Calculated properties

orthorhombic SrLaMnO₄ (space group Cmcm) by r²SCAN+U -> heat of formation -3.03 eV atom⁻¹
cubic Co₃O₄ (tricobalt tetroxide) (space group Fd3̄m) by r2SCAN -> heat of formation -1.36 eV atom⁻¹ [experimental value: formation enthalpy = -892 kJ/mol (cubic)]
Rb4TeBr2 (space group R-3m) by r2SCAN -> heat of formation -1.59 eV atom⁻¹
tetragonal SrNiIrSb₂ (space group P4/nmm) by r2SCAN -> heat of formation -0.58 eV atom⁻¹
tetragonal Na₂MgC₄ (space group I4̄2d) by r2SCAN -> heat of formation 0.19 eV atom⁻¹
orthorhombic CaBe(CO₃)₂ (space group C222₁) by r2SCAN -> heat of formation -2.22 eV atom⁻¹
monoclinic Na₂Ca₃V₂F₁₂ (space group Cm) by r²SCAN+U -> heat of formation -3.55 eV atom⁻¹
RbTlNi3S4 (space group Fmm2) by r²SCAN+rVV10 -> heat of formation -0.68 eV atom⁻¹
Ag2SnTe3 (space group C2/m) by r²SCAN+rVV10 -> heat of formation -0.14 eV atom⁻¹
rhombohedral ZnSn₂Cl₆ (space group R3) by r²SCAN+rVV10 -> heat of formation -1.25 eV atom⁻¹
BaRuSi (space group P4/nmm) by PBE -> heat of formation -0.56 eV atom⁻¹
Pd3BrCl5 (space group P-1) by r²SCAN+rVV10 -> heat of formation -0.64 eV atom⁻¹
monoclinic V₃O₅ (trivanadium pentoxide) (space group Cc) by r²SCAN+U -> heat of formation -2.52 eV atom⁻¹ [experimental value: V3O5 (P2/c): formation enthalpy = -1933 kJ/mol (298 K)]
orthorhombic Na₂VIO₇ (space group Pmna) by r²SCAN+U -> heat of formation -1.51 eV atom⁻¹
tetragonal KBiTi₂O₆ (space group P4/mmm) by r²SCAN+U -> heat of formation -2.62 eV atom⁻¹
cubic ScRh₂Al (space group Fm3̄m) by r2SCAN -> heat of formation -1.16 eV atom⁻¹
tetragonal Mn₂Ni₄InSn (space group P4/mmm) by r2SCAN -> heat of formation -0.22 eV atom⁻¹
orthorhombic perovskite BTO by PBE -> heat of formation -3.10 eV atom⁻¹ [experimental value: BaTiO3 (P4mm): formation enthalpy = -1660 kJ/mol (298 K, Barin's thermochemical tables)]
LuCuIn (space group P-62m) by r2SCAN -> heat of formation -0.46 eV atom⁻¹
hexagonal KAuSb (space group P6₃/mmc) by r²SCAN+rVV10 -> heat of formation -0.40 eV atom⁻¹
tetragonal Ba₂ZrReO₆ (space group I4/mcm) by r2SCAN -> heat of formation -2.95 eV atom⁻¹
orthorhombic LaNiPt₄ (space group Cmmm) by r2SCAN -> heat of formation -0.77 eV atom⁻¹
tetragonal FrAtBr (space group I4/mmm) by r2SCAN -> heat of formation -1.31 eV atom⁻¹
monoclinic MnV₂O₆ (manganese metavanadate) (space group C2/c) by r²SCAN+U -> heat of formation -2.33 eV atom⁻¹ [experimental value: MnV2O6 (C2/m): formation enthalpy = -477.9 kcal/mol (powder, 298.15 K, from the elements, solution calorimetry)]